DFT results

| Formula | Symmetry | Case | Theory | Result | expt. |
|---|---|---|---|---|---|
| Pb2AlNbO6 | P4/mmm | +3% uniaxial strain along [110] | PET-MAD-S 1.6 (machine-learned potential) | energy relative to the unstrained structure 8.447 meV atom⁻¹; tension-positive uniaxial stress 7.335 GPa | - |
| Nb2MoCN2 | P-6m2, No. 187 | - | MACE-MPA-0 (machine-learned potential) | lowest ω_opt(Γ) (< 0 if imaginary) 104.7 cm-1 | - |
| Nb3HfO8 | C2/m, No. 12 | - | r²SCAN | mean density of states in a window of roughly ±0.4 eV centred on EF 0.530 states/eV per atom | - |
| ilmenite-type manganese metastannate | - | +1.5% biaxial strain parallel to (0001) | MACE-MPA-0 (machine-learned potential) | V/N 12.8 Å³/atom | unstrained MnSnO3 (R-3): volume = 12.02 Å³/atom (diffraction) |